| crystal | space group | system | functional | remark | theoretical bandgap [eV] | measured |
|---|---|---|---|---|---|---|
| tetragonal Sr$_{2}$Rh$_{2}$GeSi | P4mm, no. 99 | - | optB86b-vdW | doubtful: it relaxed to a cell whose proportions differ from the given one's by over 8% | 0.0 | - |
| monoclinic Al$_{3}$Ga$_{2}$Sb$_{2}$As$_{3}$ | Cm, no. 8 | +0.5% biaxial strain in the (001) plane | HISS | - | 1.7 | - |
| rhombohedral SrCu | R$\bar{3}$m, no. 166 | -3% uniaxial strain along [0001], other dimensions held | hybrid DFT (HSE06) | - | 0.0 | - |
| orthorhombic ordered Mg$_{0.75}$Cd$_{0.25}$O | Imm2, no. 44 | on the lattice of Mg3ZnO4 | RS-DDH | - | 4.6 | - |
| triclinic LiAgHgSiSe$_{3}$Te | P1, no. 1 | - | optB86b-vdW | - | 0.4 | - |
| YInOSe2 | P4/nmm | - | hybrid DFT (HSE06) | - | 1.7 | - |
| tetragonal MgAg$_{2}$SiTe$_{4}$ | I$\bar{4}$2m, no. 121 | - | DFT-PBEsol | - | 0.6 | - |
| cubic Ge$_{6}$SiO$_{8}$ | F$\bar{4}$3m, no. 216 | on the lattice of Sn6SiO8 | hybrid DFT (HSE06) | - | 3.8 | - |
| trigonal MgCu$_{2}$Se$_{2}$ | P$\bar{3}$m1, no. 164 | - | hybrid DFT (HSE06) | - | 1.5 | - |
| rhombohedral Pd$_{3}$Si$_{2}$ | R$\bar{3}$m, no. 166 | +1.2% biaxial strain in the (0001) plane | hybrid DFT (HSE06) | - | 0.0 | - |
| hexagonal CsZnAs | P$\bar{6}$m2, no. 187 | - | hybrid DFT (HSE06) | - | 1.0 | - |
| orthorhombic Ba$_{5}$P$_{4}$ | Cmce, no. 64 | +3% biaxial strain in the (001) plane | DFT-PBEsol | - | 0.8 | - |
| rhombohedral BiGaO$_{3}$ | R$\bar{3}$, no. 148 | - | HSE06+D3(BJ) | - | 4.2 | - |
| orthorhombic MgCaO$_{2}$ | Pmmn, no. 59 | - | hybrid DFT (HSE06) | - | 5.9 | - |
| orthorhombic CdHgZnSe$_{3}$ | Pmm2, no. 25 | on the lattice of CdHgZnS3 | PBEsol0 | - | 1.8 | - |
| tetragonal SrAg$_{2}$S$_{2}$ | I4$_{1}$/amd, no. 141 | - | hybrid DFT (HSE06) | - | 3.1 | - |
| orthorhombic AgAlO$_{2}$ (silver aluminium oxide) | Pna2$_{1}$, no. 33 | +3% uniaxial strain along [001] | hybrid DFT (HSE06) | - | 2.4 | unstrained AgAlO2 (orthorhombic β, Pna21): band gap = 2.95 eV |
| SrS2 | I4/mcm | at 1.5 GPa | MN15-L | - | 2.0 | SrS2 (C2/c): band gap = 2.47 eV (nanostructure, diffuse reflectance) |
| trigonal HfSSe | P3m1, no. 156 | -4.5% biaxial strain in the (0001) plane, other dimensions held | GW (G0W0 from r2SCAN) | - | 0.8 | - |
| tetragonal Fr$_{2}$K$_{2}$OBr$_{2}$ | I4/mmm, no. 139 | on the lattice of Fr2K2OI2 | r2SCAN+D3(BJ)-ATM | - | 1.4 | - |
| orthorhombic P (elemental phosphorus) | Amm2, no. 38 | - | revPBE0 | - | 2.3 | P (black phosphorus (orthorhombic), Cmce): band gap = 0.33 eV (4.4 K, scanning tunneling spectroscopy) |
| rhombohedral InAl$_{3}$P$_{2}$As$_{2}$ | R3m, no. 160 | - | r2SCAN0 | - | 2.8 | - |
| rhombohedral Zn$_{5}$S$_{3}$SeTe | R3m, no. 160 | - | optB88-vdW | - | 0.2 | - |
| BAl2N3 | Cmc21 | - | MGGAC | - | 5.7 | - |